DFT results

We ran AM05 on AgCoPd2As2 [P-4m2] (at the lattice parameters of RhCoPd2As2) and found that its density of states within about 0.2 eV of the Fermi level is 0.691 states/eV per atom, its spin polarisation near the Fermi level is 7.78 % and its largest spin moment on one atom is 0.791 μB. When RhIn2 [P4/mmm] is calculated with PET-OMat-S (machine-learned potential), the lowest optical phonon at the zone centre (negative if imaginary) is 70.99 cm⁻¹. When ordered SnS0.5Se1.5 [Pm] is calculated with r2SCAN+D3(BJ), the volume is 25.5 Å³/atom. When Co4Ni [Immm] (+2.4% biaxial strain in (100), no Poisson relaxation) is calculated with PET-OMat-S (machine-learned potential), the lowest optical phonon at the zone centre (negative if imaginary) is 105.8 cm⁻¹. We ran HSE06 hybrid DFT on silica [I-42d] and found that its calculated band gap is 7.72 eV. As measured, SiO2 (amorphous, fused silica) has a band gap of 9.0 eV (298 K). We ran PET-OMat-S (machine-learned potential) on Mo3Ru2Cu3 [P-4m2] and found that its formation energy is 0.21 eV/atom. We ran r2SCAN meta-GGA on CaAuO2 [C2/m] and found that its volume is 14.1 Å³/atom. We ran r2SCAN+rVV10 on boron nitride [P-6m2] (under 1.5 GPa) and found that its calculated band gap is 4.87 eV. In the lab, BN (P-6m2) at ambient pressure shows an optical gap of 6.04 eV (deep-UV cryogenic micro-photoluminescence of the exciton). We ran EAM (force field) on copper dialuminide [Cmmm] and found that its volume is 15.2 Å³/atom. In experiments on CuAl2 (I4/mcm), the volume is 14.96 Å³/atom (diffraction). When ordered Mg0.75Cd0.25O [C2/m] is calculated with GGA-PBEsol, the lowest optical phonon at the zone centre (negative if imaginary) is 140.1 cm⁻¹, the mean electronic relative permittivity is 3.870 and the long-wavelength refractive index (mean over directions) is 1.967. We ran GGA-PBEsol on LaTaO4 [Cmc21] and found that its formation energy is -3.33 eV/atom. When Ge2SiC [Pmm2] (+1.5% biaxial strain parallel to (001)) is calculated with PET-MAD-S 1.6 (machine-learned potential) (remark: doubtful: it relaxed to a cell whose proportions differ from the given one's by over 8%), the volume is 16.2 Å³/atom. When Sc4PdNi2Cu [R-3m] (+4.5% shear strain between [0001] and [1-100]) is calculated with GGA-PBEsol, the density of states within about 0.2 eV of the Fermi level is 0.676 states/eV per atom, the energy relative to the unstrained cell is 5.042 meV/atom and the shear stress is 2.174 GPa. When B4P2AsSb [P-4m2] is calculated with HSE06 hybrid DFT, the calculated smallest direct gap is 1.544 eV. We ran r2SCAN meta-GGA on CaC2-type barium peroxide (uniaxial strain ∥ [001]: +0.75%) and found that its static dielectric constant is 14.1. Measurements on unstrained BaO2 (C11, I4/mmm) find a static permittivity of 10.7 (at 2 MHz). When RbInO2 [R-3m] (on the lattice of KInO2) is calculated with r2SCAN meta-GGA, the static dielectric constant is 9.2. We ran r2SCAN meta-GGA on NaGeAs [R3m] and found that its volume is 23.4 Å³/atom. We ran HSE06 hybrid DFT on ilmenite-type NaNbO3 [R-3] (-1% biaxial strain in the (0001) plane) and found that its calculated smallest direct gap is 5.719 eV. Measurements on unstrained NaNbO3 (Pbcm) find a smallest direct gap of 4.45 eV (295 K, spectroscopic ellipsometry). When NaBeSb [P-6m2] is calculated with HSE06 hybrid DFT, the calculated smallest direct gap is 2.005 eV and the hole mass (harmonic mean over directions) is 0.382 m_e. We ran GGA-PBEsol on Nb2VMoC4 [R3m] (remark: without LO-TO splitting) and found that its highest zone-center phonon frequency is 676 cm-1. When NiSn [P63/mmc] is calculated with GGA-PBEsol, the lowest optical phonon at the zone centre (negative if imaginary) is 138.6 cm⁻¹. When BaMg2P2O8 [R-3] is calculated with HSE06 hybrid DFT, the calculated band gap is 7.48 eV. When Rb2Li2ZnCdSe4 [C222] (at the lattice parameters of Rb2Li2MgZnSe4) is calculated with r2SCAN meta-GGA, the static dielectric constant is 9.5. We ran PBEsol+D3 on Li4Br2IClF4 [Amm2] (remark: doubtful: it includes the strain energy of another functional's geometry) and found that its formation energy is -1.91 eV/atom. When VWIrAu [Pmmm] is calculated with GGA-PBEsol, the phonon-limited resistivity at 300 K is 19.6 μΩ cm. When ceria (CeO2) [Fm-3m] (+2% biaxial strain in the (001) plane, other dimensions held) is calculated with DD-r2SCANH, the calculated band gap is 3.05 eV. Measurements on unstrained CeO2 (cubic, Fm-3m) find a band gap of 3.2 eV. We ran GGA-PBEsol on Ru3AlNi2 [P3m1] (remark: without LO-TO splitting) and found that its highest zone-center phonon frequency is 375 cm-1. When YCu3Si2 [Cmmm] is calculated with PET-MAD-S 1.6 (machine-learned potential), the bulk modulus is 125 GPa. We ran mBEEF on Cs2ScInTe4 [C2] (remark: doubtful) and found that its hole mass (harmonic mean over directions) is 1.408 m_e. When FeRh2In [P4/mmm] is calculated with AM05, the density of states within about 0.2 eV of the Fermi level is 1.001 states/eV per atom, the mean Fermi velocity is 2.056 10⁵ m/s, the spin polarisation near the Fermi level is -70.59 % and the largest spin moment on one atom is 3.186 μB. When CrCu3As2 [P-4m2] is calculated with PET-OMat-S (machine-learned potential), the lowest optical phonon at the zone centre (negative if imaginary) is 76.89 cm⁻¹. When Sc4TiO8 [C2/m] (-0.75% biaxial strain parallel to (010)) is calculated with HSE06 hybrid DFT, the volume is 12.0 Å³/atom.